DFT results

According to DFT (PBE), K₂CuAs (Cmcm, no. 63) (-2.25% biaxial strain in the (001) plane, other dimensions held) has a hole effective mass (harmonic mean over directions) of 1.727 m_0, a strain energy per atom of 5.389 meV per atom and a mean in-plane stress σ∥ (positive = tensile) of -1.317 GPa. At the DFT (PBE) level, Al3AsSb2 (Imm2) shows a formation energy per atom of -0.26 eV per atom. According to DFT (PBEsol), BaRu₂As₂ (I4/mmm, no. 139) (at 20 GPa) has an average volume per atom of 17.3 Å³/atom. At the DFT (PBEsol) level, Mo5RuAl2 (P-4m2) (-1.6% biaxial strain in the (110) plane) shows an average volume per atom of 14.4 Å³/atom. According to optB88-vdW, WS₂ (P6₃/mmc, no. 194) (+3.6% biaxial strain in the (0001) plane, other dimensions held) (remark: without LO-TO splitting) has a highest optical phonon frequency at Γ of 405 1/cm. Experimentally, unstrained WS2 (P63/mmc) has a highest zone-centre phonon of 438.3 cm⁻¹ (powder, 300 K, infrared reflectance). According to rev-vdW-DF2, MgSn2GeO4 (Cm) has an average volume per atom of 15.3 Å³/atom. According to DFT (PBEsol), Mn₂Fe₂CoNi₃ (P4mm, no. 99) (-1.5% biaxial strain in the (001) plane) has an average volume per atom of 10.3 Å³/atom. At the vdW-DF-cx level, ordered Ga₀.₅Al₀.₅Sb (Cm, no. 8) (+6.75% shear strain between [100] and [010]) (remark: doubtful: the gap is so narrow that the bands may be inverted) shows a hole effective mass (harmonic mean over directions) of 0.062 m_0. According to MACE-MPA-0+D3(BJ) (machine-learned potential), WMoS2Se2 (Pm) has a bulk elastic modulus of 65 GPa. According to PBE+D3(BJ), AlB₇N₈ (Cmm2, no. 35) (-0.5% uniaxial strain along [100]) has an average volume per atom of 9.4 Å³/atom. At the DFT (PBEsol) level, Sn₂GeSeTe₂ (P3̄m1, no. 164) (+1.6% biaxial strain in the (0001) plane) shows an average volume per atom of 27.9 Å³/atom. According to DFT (PBEsol), Ba₆In₂NF (Fm3̄m, no. 225) (-2.4% uniaxial strain along [001]) has a N(E) within ~0.2 eV of EF of 0.890 states/eV per atom, a strain energy per atom of 2.155 meV per atom and a uniaxial stress (tension positive) of -0.919 GPa. At the rev-vdW-DF2 level, WCrS₂Se₂ (P3m1, no. 156) shows a lattice parameter along the a axis of 3.181 angstrom, a c-axis length of 12.58 angstrom, a volumetric mass density of 6.901 g/cm3, an average nearest-neighbor distance ⟨dNN⟩ of 2.403 angstrom, a minimum distance from S to its nearest neighbors of 2.315 angstrom and a maximum first-shell bond length around sulfur of 2.412 angstrom. At the DFT (PBE) level, Zr4C3N (Pm-3m) shows a theoretical energy band gap of 0.00 eV. According to DFT (PBEsol), CoCu₃Al₅ (P2/m, no. 10) has a net spin moment of 0.05 μB per atom. At the PBE+D3(BJ) level, ordered InSe₀.₇₅S₀.₂₅ (P3̄m1, no. 164) (P-3m1 order with 0% unlike pairs) shows an average volume per atom of 28.4 Å³/atom.